| Compound | Symmetry | Case | lab value | Functional | Result |
|---|---|---|---|---|---|
| RbKCsRhH₆ | No. 156 | - | - | DFT-PBEsol | conduction-band effective mass 0.61 m_0 |
| barium yttrium oxide | No. 227 | - | - | r2SCAN+D3(BJ)-ATM | average volume per atom 18 Å3/atom |
| Li₂CaThTe₄ | No. 10 | - | - | DFT-HSE06 | θ_D^el 186.2 K |
| ZrSSe | P3m1 | - | - | rVV10 | average volume per atom 25 Å3/atom |
| Mg₇ZnSn₄ | No. 215 | - | - | DFT-r2SCAN | mean density of states in a window of roughly ±0.4 eV centred on E_F 0.111 states/eV per atom |
| TiMnGa | No. 107 | - | - | PET-OMat-S (machine-learned potential) | lowest zone-centre optic mode frequency (negative when imaginary) 191.3 cm^-1 |
| Ga₃AlN₃As | No. 8 | - | - | MACE-MPA-0 (machine-learned potential) | E_f -0.4 eV per atom |
| In₃BN₃P | No. 156 | under biaxial strain of +1% in the (112̄0) plane | - | r2SCAN+SOC | ΔE vs. the undeformed cell 2.579 meV per atom; average in-plane stress (tensile positive) 2.803 GPa |
| Yb₆LuScO₂ | No. 225 | - | - | DFT-HSE06 | E_f -0.9 eV per atom |
| BaPdPbSi₂ | No. 107 | - | - | optB88-vdW | E_f -0.3 eV per atom |
| MgYScPt2 | I-4m2 | +1.5% biaxial strain in the (001) plane | - | TM | average volume per atom 21 Å3/atom |
| SnPt₂S₄Se₂ | No. 156 | [11̄00] axis strained uniaxially by -1.5% | - | rVV10 | ΔE vs. the undeformed cell 1.859 meV per atom; uniaxial stress (+ tensile, − compressive) -1.845 GPa |
| L10 CoPt | - | - | ordered moment = 1.7 μB (for Co, on a powder) | PBEsol+SOC | mean density of states in a window of roughly ±0.4 eV centred on E_F 1.230 states/eV per atom; maximum site-projected spin moment 1.835 μB; max. abs. orbital moment on a single atom 0.097 μB |
| Ca₂PdAu | No. 38 | - | - | rev-vdW-DF2 | E_f -0.8 eV per atom |
| CsLi₂P | No. 59 | - | - | DFT-PBEsol | calculated density 3.048 g/cc; ⟨d_NN⟩ 2.750 angstrom; lattice parameter a 4.339 angstrom; cell length b 6.802 angstrom; c-axis lattice parameter 6.563 angstrom; mean P-site bond distance (CN = 6) 2.528 angstrom |
| ZrV₅Ga₂N₂ | No. 38 | - | - | PET-OMat-S (machine-learned potential) | compression modulus 160 GPa |